Computed values

Formula	Space group	Case	Method	Remark	Volume per atom [Å³ per atom]	experimental value
rutile tin(IV) oxide	-	+3% biaxial strain parallel to (001)	DFT (PBE)	-	13.0	unstrained SnO2 (P42/mnm): volume 11.91 Å³/atom (diffraction)
RhCo₄Ni	No. 8	+2% biaxial strain parallel to (001)	PET-OMat-S (machine-learned potential)	-	11.7	-
Na₂Cu₄S₃	No. 12	-1.2% biaxial strain parallel to (010)	SevenNet-0 (machine-learned potential)	-	16.4	unstrained Na2Cu4S3 (C2/m): volume 16.50 Å³/atom (diffraction)
rhombohedral elemental antimony	No. 166	-	DFT (PBE)	-	31.8	volume 30.21 Å³/atom (299 K, diffraction)
lanthanum lutetium oxide	No. 156	-	PET-OMat-S (machine-learned potential)	-	14.7	-
GaB₂Sb₃	No. 156	-	DFT (PBEsol)	-	21.0	-
NbZrSi₂O₈	No. 119	-	DFT (PBE)	-	11.0	-
MnFeSn4	I422	-	DFT (r2SCAN)	doubtful	20.1	-